Simulation summary

r2SCAN+SOC run on Nb3CN2 (R32), antimony at the niobium position (SbNb) (site 1 of 2), 1 out of 24 finished: density of electronic states g(E) within roughly 0.4 eV on either side of the Fermi level = 0.355 states/eV per atom
r2SCAN+SOC run on Sc4GeAsTe2 (P2/m) finished: density of electronic states g(E) within roughly 0.4 eV on either side of the Fermi level = 0.343 states/eV per atom
DFT-r2SCAN run on Y3Rh2NiIn3 (P31m), scandium at the yttrium position (ScY), 1 out of 9 finished: lattice parameter a = 7.501 angstrom, unit cell dimension c = 3.770 angstrom, ⟨d⟩ from the doped site to its 11 NNs = 3.065 angstrom, atomic volume change ΔΩ/Ω0 = -1.199 %
DFT-PBEsol run on TlOCl, iodine at the chlorine position (ICl) in a sheet, 1 out of 8 finished: substitution energy E_sub = 0.38 eV
TM run on Au3Cu2 (001) surface (Immm), 22.5 Å thick layer finished: E_vac − EF = 4.97 eV
DFT-r2SCAN run on MgCd2STe2 (11-20) surface (P3m1), 8.8 Å thick layer finished: conduction band minimum below the vacuum level = 3.79 eV
DFT-r2SCAN run on Ag4Zn3 (Cmmm), neutral missing zinc atom (VZn), 28-atom supercell, Zn-rich conditions (remark: doubtful) finished: E_form = 0.47 eV
r2SCAN+rVV10 run on MgCd3S3Se (Cm) finished: average electron effective mass = 0.17 m0
r2SCAN+D3(BJ) run on GaAlSeS (P3m1), neutral S vacancy, 36-atom cell finished: average displacement of first-nearest-neighbor atoms away from the defect site = -0.197 angstrom, maximum atomic displacement in the host lattice = 0.210 angstrom
RPA@r2SCAN run on perovskite KTaO3 (remark: doubtful: it includes the strain energy of another functional's geometry) finished: enthalpy of formation = -2.88 eV/atom; vs measured: formation enthalpy = -1408 kJ/mol, or -2.919 eV/atom (perovskite, powder, calorimetry)
DFT-HSE06 run on Sc2TiRu3Si3 (Cm), Sb substituting for Si (next to 3 Ru, 4 Sc and 2 Ti), 1 in 9 finished: substitution energy E_sub = 1.17 eV
N12 run on ScPd6Sb (P4/mmm), neutral Sc vacancy, 32-atom cell finished: density of electronic states g(E) within roughly 0.4 eV on either side of the Fermi level = 0.513 states/eV per atom
DFT-r2SCAN run on Ba2Ru7O18 (P-1), aluminum at the oxygen position (AlO) (site 3 of 9), 1 out of 18 finished: lattice parameter a = 6.841 angstrom, b-axis lattice constant = 7.417 angstrom, unit cell dimension c = 7.366 angstrom, ⟨d⟩ from the doped site to its 3 NNs = 1.835 angstrom, atomic volume change ΔΩ/Ω0 = 1.905 %
sX-LDA run on RbAuSeS2 (C2/c) finished: calculated Eg (direct) = 2.193 eV
DFT-PBEsol run on PtNi2Cu5 (Pbam), cobalt at the nickel position (CoNi), 1 out of 8 finished: substitution energy E_sub = 0.60 eV
r2SCAN+D3(BJ) run on Sn3SiAs4S4 (P1) finished: enthalpy of formation = -0.26 eV/atom
PET-OMat-S (machine-learned potential) run on HfScNi2Al10 (I4/mmm) finished: bulk modulus K = 101 GPa
DFT-r2SCAN run on Ba2SnTe3 (11-20) surface (P-3m1), 9.5 Å thick layer finished: surface energy σ = 0.38 J/m^2
DFT-r2SCAN run on La2Se3 (0001) surface (R-3c), 6.5 Å thick layer finished: conduction band minimum below the vacuum level = 2.33 eV
DFT-r2SCAN run on Y2Pd4GaGe3 (C222) finished: lattice parameter a = 5.949 angstrom, b-axis lattice constant = 5.955 angstrom, unit cell dimension c = 10.29 angstrom
HSE12+SOC run on TiSn2Pt2Se10, sheet finished: ionisation energy = 6.27 eV
DFT-r2SCAN run on VSiO3 (C2/c), (001) surface, 5.0 Å film (remark: not the ground state) finished: magnetization M = 0.40 μ_B/atom
DFT-r2SCAN run on Zr5Se4 (I4/m) finished: lattice parameter a = 10.46 angstrom, unit cell dimension c = 3.661 angstrom, mass per unit volume = 6.406 g/cm3, avg. NN distance rNN = 2.775 angstrom, mean separation ⟨d⟩ between selenium and its 6 closest neighbors = 2.796 angstrom
DFT-HSE06 run on BaPtBi (P-6m2), neutral Pt vacancy, 24-atom cell (remark: doubtful) finished: density of electronic states g(E) within roughly 0.4 eV on either side of the Fermi level = 0.568 states/eV per atom
vdW-DF3-opt1 run on CaNi4AsP2 (P4/mmm) finished: density of electronic states g(E) within roughly 0.4 eV on either side of the Fermi level = 0.638 states/eV per atom
DFT-r2SCAN run on La10Ge3As3 (P-62m), Si substituting for Ge, 1 in 6 finished: lattice parameter a = 9.086 angstrom, unit cell dimension c = 6.638 angstrom, ⟨d⟩ from the doped site to its 9 NNs = 3.290 angstrom, atomic volume change ΔΩ/Ω0 = -0.141 %
r2SCAN+rVV10 run on Co3C2Se2O10 (C2/m), neutral antisite cobalt on the selenium sublattice (CoSe), 34-atom cell, μi = μi(pure element) finished: E_form = 1.20 eV
SevenNet-l3i5 (machine-learned potential) run on BaSr2Mg (C2/m), Mn substituting for Mg, 1 in 8 finished: substitution energy E_sub = 1.57 eV
BLYP run on NbMo2Rh (Ama2) finished: calculated bandgap = 0.00 eV
DFT-PBEsol run on CaMgNi2In4 (Amm2) finished: density of electronic states g(E) within roughly 0.2 eV on either side of the Fermi level = 0.423 states/eV per atom, GH = 31.83 GPa, Young's modulus E in the Hill approximation = 83.28 GPa, polycrystalline Poisson's ratio ν (Hill average) = 0.308, vL (polycrystal) = 4.130 km/s, transverse sound velocity vt of the polycrystalline aggregate = 2.174 km/s
DFT-r2SCAN run on BaCuCrTe3 (010) surface (P2_1/m), 8.4 Å thick layer finished: magnetization M = 0.50 μ_B/atom
DFT-PBEsol run on InAlAsSb (11-20) surface (R3m), 8.6 Å thick layer finished: surface energy σ = 0.49 J/m^2